Simulation summary

formula  symmetry  expt.  functional  computed E_gap [eV]
Ca1 N2 Zn2  P-3m1, no. 164  band gap 1.8 eV (trigonal P-3m1, powder, 300 K, diffuse reflectance)  r2SCANh  1.93